Simulation summary

According to r²SCAN+rVV10, ThAsS in P4/nmm has a cell volume per atom of 22.3 Å3/atom. At the rev-vdW-DF2 level, Cu(NH3)2(C2N3)2 in P21/c (remark: the magnetic order is undecided) shows a maximum atomic magnetic moment μ_max of 0.59 μ_B, a volume magnetization μ0M of 0.00 T and a ferromagnetic stabilization energy relative to the lowest competing magnetic order of 0.0 meV per magnetic atom. At the r²SCAN+rVV10 level, Ag2CdSiTe4 in I-42m shows a shear modulus μ of 14 GPa and a tensile modulus of 38 GPa. At the r²SCAN+rVV10 level, rock-salt BaTe in Fm-3m shows a ρ_calc of 5.10 g/cm³, a decomposition energy ΔEd (compound minus competing phases) of -314 meV per atom and an E_coh of 4.48 eV atom⁻¹. Experimentally, it has a density of 5.13 g/cm³ (298 K) and a cohesive energy of 707 kJ/mol, or 3.66 eV per atom (heats of formation). At the HSE06+D3 level, Pb24O23Te in Amm2 shows a calculated Eg (with SOC) of 1.86 eV, a ρ_calc of 9.28 g/cm³ and a decomposition energy ΔEd (compound minus competing phases) of 51 meV per atom. At the HSE06 level, SrBiO3 in P21/c shows a calculated direct band gap of 2.02 eV. At the r2SCAN level, a neutral vacant Se site (VSe) in CsBi4Se7 in C2/m shows a M_tot(with vacancy) − M_tot(pristine) of 0.00 μ_B. According to PET-MAD, the ordered W0.5Mo0.5Si2 (110) surface in P4/mmm has a machine learning force field (MLFF) energy of nondissociative H2O adsorption at MLFF-relaxed geometries of -1.03 eV. At the r²SCAN+rVV10 level, Pb2UTeO8 in P21/c shows an elongation of the equilibrium crystal shape of 1.06, a flatness of the crystal's equilibrium form of 1.59, a fractional area of the dominant set of symmetry-equivalent faces on the Wulff polyhedron of 36 %, a mean surface energy of the equilibrium morphology of 0.75 J/m², a nanoparticle formation energy (size 5 nm) of -1.914 eV atom⁻¹ and a degree of sphericity of the equilibrium crystal habit of 0.84. At the r2SCAN level, TaNb6Al in Pm-3 shows a cell volume per atom of 17.9 Å3/atom. According to r²SCAN+rVV10, Pd2TlTe in Pmma has a magnetic moment per atom of 0.00 μB/atom. According to r²SCANh, LaTiSbO6 in P312 has a magnetic moment per atom of 0.00 μB/atom. At the PBEsol level, the Zr5Sn2C3 (10-11) surface in R-3m shows a surface energy of 2.05 J/m². At the r2SCAN level, HgGa2S2 in R-3m shows an energy separation between the CBM and the opposite-spin conduction band edge of 0.00 eV, a vertical energy gap from the conduction band edge to the next band up of 0.35 eV, a smallest separation ΔE_min to the next band for near-edge hole states of 2.13 eV, a lowest hole effective mass in any crystal direction of 0.66 m0, a mh* along the heaviest direction of 15.42 m0 and an energy separation between the VBM and the opposite-spin valence band edge of 0.00 eV. According to r2SCAN, CaGa2O4 in P21 has a bulk modulus K of 57 GPa. At the r²SCAN+rVV10 level, Cs3P2 in C2/c shows a heat of formation of -0.52 eV atom⁻¹. At the r2SCAN level, Ba24Bi15SbO64 in R3m shows a ρ_calc of 6.53 g/cm³, a decomposition energy ΔEd (compound minus competing phases) of 99 meV per atom and an E_coh of 4.51 eV atom⁻¹. According to r²SCAN+rVV10, Mg2Ga2Te5 in P-3m1 has a heat of formation of -0.65 eV atom⁻¹. At the r2SCAN level, the (110) surface of Ag3Ge5P6 in I-43m (remark: perhaps lowered by a distortion) shows a surface energy of 1.00 J/m². According to DD-RSH-CAM with spin-orbit coupling, Li2GeS3 in Cmc21 has an offset of the lowest direct gap above the band gap calculated with DD-RSH-CAM of 0.26 eV. At the r2SCAN level, Ti8V15O52(PO4) in R3 shows a heat of formation of -2.75 eV atom⁻¹. According to r²SCAN+rVV10, HgCrTeO6 in C2/c has a magnetic moment per atom of 0.00 μB/atom. According to r2SCAN, the (211) surface of L12 Pd3Sn in Pm-3m has a vacuum work function of 4.53 eV. According to r2SCAN, the Nb3B2 (110) surface in P4/mbm has a vacuum work function of 3.62 eV. Experiment gives Nb3B2 (P4/mbm) a work function of 3.3 eV (thermionic emission). At the AMSET in r²SCAN with spin-orbit coupling level, CsScP2S7 in C2 (temperature: 300, carriers: electrons, doping: 19) shows an n-type carrier mobility at 300 K computed with AMSET of 4 cm²/(V s), an AMSET thermopower at n = 10¹⁹ cm⁻³ and T = 300 K of -358 μV/K and an AMSET-calculated power factor (PF) at 300 K, maximised over electron concentration of 7.0 μW/(cm K²). According to an estimate of Ce³⁺'s light (r²SCAN+U ΔSCF and a learned potential's force constants), Rb2SrBr4 in Cmce (remark: in a strongly distorted host) has an estimated Ce³⁺ Stokes shift of 0.18 eV and an estimated PL linewidth of each Ce(III) doublet component at T = 300 K of 163 meV. According to r2SCAN, the Ti5As3 (021) surface in Pnma has a vacuum work function of 3.96 eV. At the HSE06 level, Ca6Sn2O in Fm-3m shows a calculated E_gap of 0.64 eV. According to r²SCAN0, Ba23Sr8VO32 in P4/mmm has a calculated E_gap of 3.22 eV. According to HSE06, CaAl2O4 in P21/c has a calculated E_gap of 6.31 eV. At the r2SCAN level, Li3LaBi2 in P-3m1 shows a bulk modulus K of 39 GPa. At the r2SCAN level, a neutral vacant N site (VN) in Hf2ZrN4 in C2/m shows a M_tot(with vacancy) − M_tot(pristine) of 0.00 μ_B.